Calculated properties

rhombohedral Hf$_{2}$Ta$_{5}$Co$_{6}$ [R-3m] was studied in DFT-r2SCAN, where its formation energy equals -0.17 eV per atom. In the lab, GdFeO3 (Pnma) shows a formation enthalpy of -1360 kJ/mol, or -2.82 eV/atom (298.15 K, solid-state electrochemical cells and DSC). orthorhombic gadolinium orthoferrite [Pnma] was studied in r2SCAN+U, where its formation energy equals -2.81 eV per atom.